First-principles data

## orthorhombic Ga₂SbAs (Pmm2), +1% equibiaxial strain in (001)
MACE-MPA-0 (machine-learned potential) results
ΔE vs. the undeformed cell: 1.059 meV per atom
average in-plane stress (tensile positive): 0.629 GPa

## monoclinic caesium selenide (P2₁/c)
revPBE+D3(BJ) results
remark: doubtful: it includes the strain energy of another functional's geometry
formation energy from the elements: -1.1 eV per atom

## chalcopyrite BeSiN2 (I-42d)
GGA-PBE results
lowest optical phonon frequency at Γ (imaginary shown as negative): 436.2 1/cm
ε_∞ (isotropic average): 4.578
n_∞ (orientational average): 2.139
birefringence n_∥ − n_⊥ relative to the optic axis: 0.012

## orthorhombic Ti₃CN₂ (Cmcm)
GGA-PBEsol results
formation energy from the elements: -1.6 eV per atom

## ZnH₂O₂, two-dimensional crystal
GGA-PBEsol results
m_e*: 0.54 m_e

## orthorhombic CaSrH₄ (Pmn2₁)
HSE results
calculated minimum vertical band gap: 4.832 eV

## L12 Pt3Ni (Pm-3m)
LDA results
remark: doubtful
magnetic moment: 0.3 μB per atom

## rhombohedral Nb₂LiRbO₆ (R32)
HSE06@PBE results
calculated band gap E_g: 3.6 eV

## trigonal Ga₄Te₂SeS (P3m1), -1.2% equibiaxial strain in (0001)
PBEsol0 results
calculated band gap E_g: 1.6 eV

## FeCo2NiB4 (Pm)
GGA-PBEsol results
formation energy from the elements: -0.5 eV per atom

## tetragonal NiCo₄Fe₅ (P4/mmm)
GGA-PBEsol results
magnetic moment: 2.1 μB per atom
experiment: NiCo4Fe5 (alloy, Im-3m): saturation moment per atom 2.126 μB (300 K, VSM saturation at room temperature)

## Eu3Ge2Si3 (P-62c)
PBE+U results
magnetic moment: 2.6 μB per atom

## orthorhombic K₃Cl₂Br (Immm)
SCAN results
calculated minimum vertical band gap: 5.186 eV

## tetragonal NiCoSi₄ (P4/mmm)
LDA results
lowest optical phonon frequency at Γ (imaginary shown as negative): 189.7 1/cm

## orthorhombic MnCrSrO₄ (Pmmn)
r²SCAN results
max. atomic spin moment m_s: 3.710 Bohr magnetons

## cubic SnYb₃O (Pm3̄m)
GGA-PBEsol results
remark: doubtful
formation energy from the elements: -1.9 eV per atom

## monoclinic Al₂GaIn₃N₆ (Cm), -3% uniaxial deformation along [100]
GGA-PBEsol results
calculated band gap E_g: 0.6 eV

## AlSb (F-43m), on the lattice of GaSb
MACE-MPA-0 (machine-learned potential) results
remark: without LO-TO splitting
highest phonon wavenumber at q = 0 (without LO–TO splitting): 276 1/cm
experiment: unstrained AlSb (F-43m): highest zone-centre phonon 319 cm⁻¹ (infrared reststrahlen reflectivity)

## Ti4C3N (Pm-3m), on the lattice of Hf4C3N
MACE-MPA-0 (machine-learned potential) results
bulk modulus B: 117 GPa

## low quartz (silicon dioxide)
HSE results
calculated band gap E_g: 7.7 eV
experiment: band gap 9.0 eV (quartz, approximate)

## orthorhombic Mg₂Sb₃AsO₁₂ (Cmm2)
r²SCAN results
formation energy from the elements: -1.9 eV per atom

## trigonal Mg₃Se₂Te (P3m1), -1.5% equibiaxial strain in (0001)
GGA-PBEsol results
mean atomic volume: 28 Å3/atom

## orthorhombic Ge₄S₃Se (Cmmm)
PET-OMat-S (machine-learned potential) results
Hill shear modulus: 34.25 GPa
E_VRH: 86.36 GPa
ν_H: 0.261
polycrystalline P-wave velocity: 4.770 km s⁻¹
transverse sound velocity v_t of the polycrystalline aggregate: 2.714 km s⁻¹
Θ_D (elastic): 326.7 K

## monoclinic Nb₂TaK₃O₉ (Cm), (100) in-plane biaxial strain of +2%, no out-of-plane cell relaxation
GGA-PBE results
directional harmonic mean hole mass ⟨1/m_h*⟩⁻¹: 1.738 m_e